## Cu2OSe in P-6m2
r²SCAN results
N(E) within ~0.2 eV of E_F: 0.667 states/eV per atom
average Fermi velocity: 2.714 10⁵ m/s

## ZrS in P4/nmm, +1% biaxial strain in the (100) plane
r²SCAN results
lattice constant c: 5.611 Å
ρ: 5.631 g/cm3
mean nearest-neighbor separation: 2.621 Å
shortest bond length from Zr to its first coordination sphere: 2.621 Å
distance from Zr to its farthest first-shell neighbor: 2.922 Å
strain perpendicular to the (100) plane: -1.024 %
lab value: unstrained ZrS (P4/nmm): a = 3.55, c = 6.31 Å (diffraction)

## NiPd2PtSi4 in Pm, (001) plane strained biaxially by -1%
DFT-LDA results
a-axis lattice constant: 5.369 Å
cell parameter along the b axis: 3.428 Å
lattice constant c: 5.903 Å
ρ: 8.850 g/cm3
mean nearest-neighbor separation: 2.352 Å
shortest bond length from Pd to its first coordination sphere: 2.380 Å

## S4Se2Sn2Ti, 2D sheet
r²SCAN results
remark: doubtful
ionisation energy: 6.38 eV

## CrGeTe3, 2D sheet
PW91 results
computed energy band gap: 0.34 eV

## Ta2WMoSe8 in Pmm2
PBE+D3(BJ) results
mean atomic volume: 20.5 Å^3/atom

## HfO6Pb2Zr in I4mm, with the lattice vectors of Pb2ZrTiO6
GGA-PBEsol results
directionally averaged hole effective mass (harmonic mean): 0.488 m_e

## AlB3N4 in P-6m2, at 8 GPa
GW (G₀W₀@PBE) results
computed min. direct gap: 5.087 eV

## NaCl-type neodymium monosulfide
HSE results
maximum site-projected spin moment: 3.042 Bohr magnetons

## C2SiW in P3m1, (0001) plane strained biaxially by -3.6%
r²SCAN results
remark: doubtful: it includes the strain energy of another functional's geometry
elastic strain energy: 62.87 meV/atom

## CoMnPt6 in P4/mmm
DFT-LDA results
magnetic moment per atom: 0.86 μB per atom

## CaMnN2 in P63/mmc, magnetic ordering: ferromagnetic
DFT-LDA results
N(E) within ~0.4 eV of E_F: 0.280 states/eV per atom
degree of spin polarisation around E_F: 5.18 %
maximum site-projected spin moment: 2.610 Bohr magnetons

## CoNa2O4Sn in C2/m, biaxially strained by +2% in the (001) plane, cell otherwise fixed
r²SCAN results
computed energy band gap: 1.17 eV

## BAs, sheet
PET-OMat-S+D3(BJ) (machine-learned potential) results
in-plane ⟨Y_2D⟩: 114.2 N/m

## AlGa3N3As in Cm
MACE-MPA-0 (machine-learned potential) results
mean atomic volume: 13.9 Å^3/atom

## ScGe2SbTe5 in P3m1, -1% biaxial strain in the (0001) plane
rev-vdW-DF2 results
a-axis lattice constant: 4.172 Å
lattice constant c: 17.20 Å
ρ: 6.085 g/cm3
mean nearest-neighbor separation: 2.921 Å
shortest bond length from Te to its first coordination sphere: 2.878 Å
distance from Te to its farthest first-shell neighbor: 3.257 Å

## Mo2Si4TiZr in Pmm2, uniaxially strained by +2% along [001], zero transverse strain
r²SCAN results
N(E) within ~0.2 eV of E_F: 0.547 states/eV per atom
elastic strain energy: 3.721 meV/atom
tension-positive uniaxial stress: 3.870 GPa

## GaIn3SSe3, 2D sheet, biaxial in-plane strain ε = -1.5%
GGA-PBEsol results
effective mass of electrons: 0.22 m_e

## ordered Zr0.5Ti0.5N in R-3m, biaxially strained by +3% in the (0001) plane, cell otherwise fixed
r²SCAN results
N(E) within ~0.2 eV of E_F: 0.377 states/eV per atom

## BaO6PbSn2 in I4mm
GGA-PBEsol results
mean atomic volume: 14.0 Å^3/atom

## B1 aluminum nitride, at 1.5 GPa
GGA-PBE results
directionally averaged hole effective mass (harmonic mean): 0.646 m_e

## As4Ba3Cd2 in C2/m, with the lattice vectors of Ba3Zn2As4
GGA-PBE results
N(E) within ~0.2 eV of E_F: 0.104 states/eV per atom

## Cu2I2Se in Pmmm, with the lattice vectors of Cu2SeBr2
rev-vdW-DF2 results
N(E) within ~0.2 eV of E_F: 0.791 states/eV per atom

## ruthenium aluminide in R-3m
PET-OMat-S (machine-learned potential) results
mean atomic volume: 14.2 Å^3/atom
lab value: RuAl (Pm-3m): volume = 13.39 Å³/atom (diffraction)

## CdP2Sr2 in Ibam, with the lattice vectors of Sr2ZnP2
mBJ results
effective mass of electrons: 0.60 m_e

## CuTa in C2/m
MACE-MPA-0 (machine-learned potential) results
bulk modulus B: 166 GPa

## AsCNaTi2 in P4mm, with the lattice vectors of NaTi2CP
HSE results
computed energy band gap: 0.00 eV

## Al3TaO7 in C2221
HSE06@PBE results
computed min. direct gap: 4.718 eV

## ordered AlP0.25As0.75 in Cm
PBE+D3(BJ) results
remark: doubtful
effective mass of electrons: 0.32 m_e

## Ag2Au3In2Sb3 in Pm
GGA-PBEsol results
N(E) within ~0.2 eV of E_F: 0.353 states/eV per atom

## AlGa2InSe4 in P3m1, (0001) plane strained biaxially by -1%
PBE+D4 results
computed min. direct gap: 1.060 eV

## indium(III) antimonide
GGA-PBE results
remark: doubtful
empirically estimated Vickers hardness: 2.791 GPa
polycrystalline P-wave velocity: 3.380 km s⁻¹
polycrystalline transverse sound velocity: 1.856 km s⁻¹
elastic Debye temperature θ_D: 185.5 K
lab value: Knoop hardness = 2.2 GPa (sphalerite, 25 g load), longitudinal speed of sound = 3.66 km/s (298 K), transverse speed of sound = 1.91 km/s (293 K), Debye temperature = 203 K (referred to 0 K)